When RuNiAl2 (P4/mmm) (-1.6% biaxial strain in the (001) plane) is calculated with GGA-PBE (remark: without LO-TO splitting), the highest phonon wavenumber at q = 0 (without LO–TO splitting) is 365 cm-1. We ran rSCAN on TiHfPb₂S₆ (Amm2) (remark: doubtful: it includes the strain energy of another functional's geometry) and found that its E_f is -1.1 eV per atom. We ran rev-vdW-DF2 on NbHfCN (P4/mmm) and found that its K0 is 292 GPa. We ran r²SCAN on hcp scandium (+1.5% biaxial strain in the (10-10) plane) and found that its volume is 25 Å³ per atom. Experimentally, unstrained Sc (P63/mmc) has a volume of 24.97 Å³/atom (diffraction). We ran r²SCAN+D4 on 3R-gallium(II) selenide (+1.5% biaxial strain in the (0001) plane) and found that its lowest zone-centre optic mode frequency (negative when imaginary) is 59.34 cm-1. When Hf₃N₂O₃ (Cmc2₁) is calculated with GGA-PBEsol, the mass per unit volume is 9.194 g/cm³, the mean distance to the closest neighbouring atom is 2.053 angstrom, the cell parameter a is 3.929 angstrom, the unit-cell edge length b is 10.57 angstrom, the lattice parameter c is 10.63 angstrom and the average nearest-neighbor distance at the 6-coordinate Hf site is 2.138 angstrom. When Ru₂CaSrO₆ (P4/mmm) is calculated with GGA-PBE, the spin polarisation near the Fermi level is 4.45 %. When InNaSe₂ (R3̄m) (+2.4% uniaxial strain along [1-100], other dimensions held) is calculated with HSE06@PBE, the computed VBM–CBM gap is 1.7 eV. When BiYTe₃ (R3m) (-0.8% biaxial strain in the (0001) plane) is calculated with PBE+D3(BJ), the cell parameter a is 4.289 angstrom, the lattice parameter c is 30.92 angstrom, the mass per unit volume is 6.885 g/cm³, the mean distance to the closest neighbouring atom is 3.030 angstrom, the shortest Te–neighbor distance in the first coordination shell is 2.990 angstrom and the maximum distance from Te to its first-shell neighbors is 3.317 angstrom. Experimentally, unstrained BiYTe3 (Bi2Te2S type, R-3m) has a density of 6.7 g/cm³ (X-ray density). When Ga₂InLuO₆ (P3̄m1) is calculated with revPBE, the computed VBM–CBM gap is 1.8 eV. We ran GGA-PBEsol on CaF2-type nickel disilicide (-2% uniaxial strain along [001]) and found that its lowest zone-centre optic mode frequency (negative when imaginary) is 310.0 cm-1. We ran vdW-DF2 on Cd2SSe (R3m) (remark: doubtful: the gap is so narrow that the bands may be inverted) and found that its hole eff. mass (directional harmonic avg.) is 0.123 m_0. When AlGa3N4 (Pmm2) is calculated with PBE+D3(BJ), the mass per unit volume is 3.988 g/cm³, the mean distance to the closest neighbouring atom is 1.828 angstrom, the cell parameter a is 3.165 angstrom, the unit-cell edge length b is 6.943 angstrom, the lattice parameter c is 5.537 angstrom and the average nearest-neighbor distance at the 3-coordinate Ga site is 1.844 angstrom. We ran r²SCAN on Cd3Zn3S5Te (P3m1) and found that its effective mass of electrons is 0.16 m_0. When manganese diboride (MnB₂) (P6/mmm) (at 20 GPa) is calculated with GGA-PBEsol, the net spin moment is 0.0 μ_B/atom. When MnB2 (P6/mmm) at ambient pressure is measured, the saturation moment per atom is 0.19 μB (per Mn atom, corrected for Mn3B4 impurity). We ran rev-vdW-DF2 on ZnCuO2 (P4mm) and found that its average vF is 5.210 10⁵ m/s.